Simulation summary

Task: estimate the G₀W₀@r2SCAN result for rhombohedral LuHfN2Br in #166 (start: r²SCAN).
Answer: lowest direct r2SCAN+G0W0 bandgap 3.01 eV and G₀W₀/r²SCAN gap difference Eg(direct) − Eg(fundamental) 0.27 eV

Task: estimate the r2SCAN+U result for monoclinic NiSO4·H2O in #15.
Answer: maximum atomic magnetic moment μ_max 1.74 μB, saturation magnetization 0.00 T and E(lowest non-FM order) − E(FM) -2 meV per magnetic atom

Q: What does r2SCAN+U give for monoclinic CrVSiO5 in #15?
A: The total magnetic moment per atom is 0.00 μB per atom.

Q: What does DFT (r2SCAN) give for tetragonal U2BN2 in #139?
A: The atomic volume is 12.5 A^3/atom.

Q: What does DFT (r2SCAN) give for Y2Ni17 in R-3m?
A: The maximum atomic magnetic moment μ_max is 0.64 μB, the saturation magnetization is 0.45 T, the magnitude of the spin polarisation of the Fermi-level density of states is 71 % and the E(lowest non-FM order) − E(FM) is 35 meV per magnetic atom.
When Y2Ni17 (P63/mmc) is measured, the saturation moment per atom is 0.242 μB (magnetic measurement).

Task: estimate the DFT (r2SCAN) result for tetragonal YTi2Ga4 in #139.
Answer: ρ_calc 6.22 g/cm^3, E_hull (compound itself excluded from the hull) 24 meV atom⁻¹, atomization energy per atom 4.16 eV per atom and DOS at the Fermi level 0.51 per eV per atom

Q: What does DFT (r2SCAN) give for tetragonal GdNi2B2C (gadolinium nickel borocarbide) in #139?
A: The atomic volume is 10.9 A^3/atom.

Q: What does DFT (r2SCAN) give for Cs2AgAuF8 in Fmmm?
A: The ρ_calc is 4.73 g/cm^3, the E_hull (compound itself excluded from the hull) is 16 meV atom⁻¹ and the atomization energy per atom is 3.15 eV per atom.

Q: What does DFT (r2SCAN) give for tetragonal RbMn2AsPo in #129?
A: The total magnetic moment per atom is 0.00 μB per atom.

Q: What does DFT (PBE) give for orthorhombic ErSi (erbium monosilicide) in #63?
A: The atomic volume is 21.0 A^3/atom.
When it is measured, the volume is 20.52 Å³/atom (diffraction).

Q: What does RPBE give for tetragonal Ta5WTe2 in #99 (compare: mixture)?
A: The volume calculated with the RPBE functional is 23.42 A^3/atom and the ΔEf (RPBE) is -0.138 eV per atom.

Task: estimate the DFT (r2SCAN) result for hexagonal TcCo2Pd2 in #194.
Answer: E_form 0.06 eV per atom